Computed values

Measurements on B7BrMn3O13 (Pca21) find a volume of 9.70 Å³/atom (diffraction). When B7BrMn3O13 (F-43c) is calculated with r2SCAN+U, the mean atomic volume is 10 Å^3/atom.